When GePb3 (P2/m) is calculated with PET-OMAD-S (machine-learned potential), the G_VRH is 7.87 GPa, the VRH Young's modulus is 22.09 GPa, the ν (Hill average) is 0.403, the aggregate compressional wave velocity V_P is 2.166 km s⁻¹, the transverse acoustic velocity v_T in polycrystalline form is 0.874 km s⁻¹ and the Debye temperature Θ_D from the average sound velocity is 97.07 K.

When cubic Ge3C5 (P-43m) is calculated with PET-OMat-S (machine-learned potential), the G_VRH is 185.4 GPa, the VRH Young's modulus is 425.6 GPa, the C11 is 397.9 GPa, the C12 is 103.3 GPa, the C44 is 216.2 GPa and the ν (Hill average) is 0.148.

When zinc-blende AlAs (F-43m) is calculated with r²SCAN, the G_VRH is 45.25 GPa, the VRH Young's modulus is 113.4 GPa, the C11 is 117.6 GPa, the C12 is 55.90 GPa and the C44 is 58.52 GPa. When AlAs (F-43m) is measured, the shear modulus is 44 GPa, the Young's modulus is 116 GPa, the C11 is 119.9 GPa (zincblende), the C12 is 57.5 GPa (zincblende) and the C44 is 57.2 GPa (zinc blende, 300 K).

We ran SevenNet-0 (machine-learned potential) on SrCaCr2O4 (I4/mmm) (remark: not the ground state) and found that its G_VRH is 50.38 GPa, its VRH Young's modulus is 127.8 GPa, its C11 is 250.7 GPa, its C12 is 82.20 GPa, its C13 is 26.65 GPa and its C33 is 124.8 GPa.

We ran r²SCAN on BSb (F-43m) and found that its G_VRH is 90.96 GPa, its VRH Young's modulus is 211.7 GPa, its C11 is 198.3 GPa, its C12 is 58.30 GPa and its C44 is 108.4 GPa.

We ran SevenNet-l3i5 (machine-learned potential) on hexagonal Mg2InGaO5 (P6_3/mmc) and found that its G_VRH is 50.71 GPa, its VRH Young's modulus is 135.0 GPa, its C11 is 201.0 GPa, its C12 is 108.2 GPa, its C13 is 91.84 GPa and its C33 is 215.8 GPa.

When wurtzite GaAs (P63mc) is calculated with PET-OMAD-S (machine-learned potential), the G_VRH is 36.73 GPa, the VRH Young's modulus is 92.73 GPa, the C11 is 118.2 GPa, the C12 is 47.29 GPa, the C13 is 27.87 GPa and the C33 is 142.7 GPa. Experiment gives GaAs (F-43m) a shear modulus of 46.6 GPa and a Young's modulus of 118 GPa.

We ran SevenNet-l3i5 (machine-learned potential) on cubic Cu2O (Fm-3m) (remark: doubtful: the cell is unstable against strain in DFT) and found that its G_VRH is 11.04 GPa, its VRH Young's modulus is 32.54 GPa, its C11 is 240.5 GPa, its C12 is 186.4 GPa and its C44 is 5.45 GPa. In the lab, Cu2O (cuprite, Pn-3m) shows a shear modulus of 10.35 GPa and a Young's modulus of 30.12 GPa.